Computed values

Formula; Symmetry; System; Method; Volume [Å³ per atom]; experimental value
CoSiV; F-43m, #216; under biaxial strain of -1% in the (001) plane; DFT (PBEsol); 12.7; unstrained CoSiV (Pnma): volume = 12.23 Å³/atom (293 K, diffraction)
elpasolite Cs2F6KY; -; -; r2SCAN meta-GGA; 20.9; volume = 21.06 Å³/atom (diffraction)
Mo2N3W; Cmc21, #36; at p = 5 GPa; PET-MAD-S 1.6 (machine-learned potential); 9.8; -
Mg2O3Zn; Immm, #71; -; PET-OMAD-S (machine-learned potential); 9.5; -
ordered Al0.75Ga0.25P; P-43m, #215; [001] axis strained uniaxially by +1.5%; DFT (PBEsol); 20.5; -
ordered Si0.5Sn0.5; P-6m2, #187; -; SCAN; 26.9; -
BiZn; Pbca, #61; under biaxial strain of +1.6% in the (001) plane; DFT (PBEsol); 26.7; unstrained BiZn (P63mc): volume = 33.44 Å³/atom (diffraction)
ordered Sn0.5Si0.5O2; Pmmm, #47; at p = 20 GPa; rigid-ion Morse (force field); 9.5; -